Simulation summary

## cubic AgRhPdZn (#216)
HSE results
calculated band-gap energy: 0.00 eV

## rhombohedral strontium zinc oxide (SrZnO2) (#166), (10-10)-plane biaxial strain: +2%
DD-RSH-CAM+SOC results
calculated band-gap energy: 5.48 eV
measured: SrZnO2 (Pnma): band gap = 3.95 eV (nanostructure, optical absorption edge)

## monoclinic gallium(II) telluride
HSE06+D3(BJ) results
calculated band-gap energy: 1.53 eV
measured: band gap = 1.8 eV (layered, 0 K)

## cubic ordered Mg0.25Cd0.75Se (#215)
HISS results
calculated band-gap energy: 2.38 eV

## Cs2LiLuCl6 (Fm-3m)
GGA-PBEsol results
calculated band-gap energy: 5.17 eV

## cubic Fr2AgGaF6 (#225), (111)-plane biaxial strain: +0.75%
HSE results
calculated band-gap energy: 4.84 eV

## rock salt sodium bromide (#225), applied [110]–[001] shear of +1.12%
r²SCAN results
calculated band-gap energy: 4.96 eV
measured: unstrained NaBr (rock-salt, Fm-3m): band gap = 7.5 eV (approximate)

## rhombohedral CuCNSe (#160), in the CuCNS lattice
HSE results
calculated band-gap energy: 2.81 eV

## chalcopyrite ZnSnAs2 (I-42d), -1% biaxial strain in the (001) plane
HSE12s results
calculated band-gap energy: 0.86 eV
measured: unstrained ZnSnAs2 (I-42d): band gap = 0.7 eV (polycrystal, thermal gap from Arrhenius slope of high-temperature conductivity)

## Rb3LuBr6 (R-3)
HISS results
calculated band-gap energy: 6.09 eV

## monoclinic sulphur trioxide (SO3) (#14), (010)-plane biaxial strain: +1%
HSE06+D3(BJ) results
calculated band-gap energy: 7.78 eV

## trigonal TiAs2O6ClF (#143)
GW (G₀W₀@HSE06) results
calculated band-gap energy: 6.46 eV